Experimentally, YPd3 (Pm-3m) has a formation enthalpy of -316 kJ/mol (give or take 0.067, by direct synthesis calorimetry). According to PBE0, L12 YPd3 in Pm-3m has a formation energy of -1.05 eV atom⁻¹. In experiments on Sr(N3)2 (Fddd), the formation enthalpy is 8.8 kJ/mol (298 K). At the revPBE level, Sr(N3)2 (strontium diazide) in Fddd shows a formation energy of -0.03 eV atom⁻¹. At the HSE06+D3 level, jamesonite Pb4FeSb6S14 (remark: D3 may have made this false) shows a formation energy of -0.47 eV atom⁻¹. Experimentally, RuO2 (P42/mnm) has a formation enthalpy of -72.8 kcal/mol (298 K). According to BEEF-vdW, with its ensemble's spread, RuO2 in P42/mnm has a formation energy of -0.99 eV atom⁻¹. Measurements on CuGaTe2 (I-42d) find a formation enthalpy of -168.2 kJ/mol, or -0.4358 eV/atom. According to LAK, chalcopyrite CuGaTe2 in I-42d has a formation energy of -0.38 eV atom⁻¹. In experiments on Fe3O4 (Fd-3m), the formation enthalpy is -1117.1 kJ/mol (magnetite, 298 K). According to r2SCAN+rVV10, magnetite (triiron tetraoxide) in Fd-3m has a formation energy of -1.68 eV atom⁻¹. When Ta2Al (P42/mnm) is measured, the formation enthalpy is -34.2 kJ/mol (298 K, Knudsen effusion mass spectrometry). According to MS2, σ-Ta2Al has a formation energy of -0.24 eV atom⁻¹. At the vdW-DF3-opt2 level, Ga4 Se7 Sn1 in Pc shows a formation energy of -0.54 eV atom⁻¹. According to DFT-LDA, Ge2 Hf3 in P4/mbm has a formation energy of -0.78 eV atom⁻¹. In experiments on GaTe (C2/m), the formation enthalpy is -78 kJ/mol (298 K, calorimetry). According to optB86b-vdW, monoclinic GaTe in C2/m has a formation energy of -0.33 eV atom⁻¹. According to revPBE+D3, Al2Mo3O12 (aluminium molybdate) in P2_1/c (remark: D3 may have made this false) has a formation energy of -2.17 eV atom⁻¹. In the lab, SrSiO3 (C2/c) shows a formation enthalpy of -1633.9 kJ/mol (298 K). According to r2SCAN+D3, α-strontium metasilicate has a formation energy of -3.31 eV atom⁻¹.